First-principles data

## tetragonal Ti₂Ag (I4/mmm)
HISS results
calculated band gap: 0.0 eV

## (010) monoclinic CsRbO₂Cl surface (Cm), film thickness 7.3 Å
mBEEF results
calculated band gap: 0.0 eV

## monoclinic TiMo₂S₅Se (Cm), two-dimensional structure, thickness of 2 layers
EV93 results
remark: doubtful: the gap is so narrow that the bands may be crossed or inverted
calculated band gap: 0.1 eV

## (101) tetragonal YGeS surface (P4/nmm), film thickness 17.2 Å
LDA results
calculated band gap: 0.0 eV

## CuCoS₂, (112̄0)-oriented film, around 12 Å in thickness, indices relative to the ordered structure's axes, outermost Co exchanged for Ni
HSEsol results
calculated band gap: 0.0 eV

## tetragonal TaAsO₅ (P4/n)
HSE06 results
calculated band gap: 5.6 eV

## BeAg2SnS4 (I-4)
SCAN results
calculated band gap: 1.4 eV

## (110) tetragonal CaSn₂S₃ surface (I4/mmm), film thickness 5.7 Å
HSE06 results
calculated band gap: 2.3 eV

## monoclinic Hf₄SnSe₉Te (Cm), two-dimensional structure, thickness of 2 layers
HSE06+D3 results
calculated band gap: 0.6 eV

## 3R-AgNiO₂ (R3̄m)
HSE06 results
calculated band gap: 0.0 eV

## (010) monoclinic CuGeO₃ surface (P2₁/c), film thickness 13.5 Å
HISS results
calculated band gap: 4.1 eV
measured: bulk CuGeO3 (Pmma): optical gap 3.5 eV (roughly, at an unstated temperature, from the absorption edge)

## (001) tetragonal Pd₂Ni surface (I4/mmm), film thickness 10.9 Å
HSE06 results
calculated band gap: 0.0 eV

## (110) tetragonal Ti₃WRu₂ surface (P4/mmm), film thickness 6.5 Å
HSE06 results
calculated band gap: 0.0 eV

## tetragonal Pt₃Zn₂ (P4/mmm)
r2SCAN results
calculated band gap: 0.0 eV

## (100) tetragonal Zr₄NiGe surface (I422), film thickness 6.5 Å
PBEsol+DMFT results
calculated band gap: 0.0 eV

## Ag3TeSeS2F (Cm)
TASK results
calculated band gap: 1.6 eV

## (100) tetragonal Cs₂TiBr₅I surface (I4mm), film thickness 7.7 Å
HSE06 results
calculated band gap: 2.6 eV

## orthorhombic Fe₂GeO₅ (Cmcm)
HSE12s results
calculated band gap: 3.5 eV

## Cs₂TlMnCl₆, (110)-oriented film, around 8 Å in thickness, indices relative to the ordered structure's axes
PBEsol+DMFT results
calculated band gap: 0.8 eV

## (100) tetragonal InAl₄Sb₅ surface (I4̄m2), film thickness 6.6 Å
HISS+SOC results
calculated band gap: 0.6 eV

## tetragonal Pd₅InSe (P4/mmm)
PBEsol results
calculated band gap: 0.0 eV

## (010) monoclinic La₃Co₂Ni₄ surface (C2/m), film thickness 7.9 Å
HSE06 results
calculated band gap: 0.0 eV

## (112̄0) rhombohedral NiTeS₂ surface (R3̄m), film thickness 5.1 Å
HSE06 results
calculated band gap: 0.0 eV

## (001) monoclinic VP₄ surface (C2/c), film thickness 5.4 Å
HSE06 results
calculated band gap: 0.0 eV